Simulation summary

DFT-r2SCAN gives Sc4AsS2 [Cmcm] a shear modulus of 50 GPa and a Young's modulus of 129 GPa.

DFT-r2SCAN predicts that chalcopyrite ZnGeP2 has a bulk modulus of 84 GPa. In experiments on ZnGeP2 (I-42d), the bulk modulus is 79 GPa (energy-dispersive x-ray diffraction in a diamond anvil cell).

r2SCAN+D4 gives Ce2SeF4 [R-3m] a density of 6.35 g/cm³ and an energy above competing phases of -12 meV/atom.

DFT-r2SCAN predicts that Zn2SnSe4 [I-4] has an energy of formation of -0.65 eV per atom.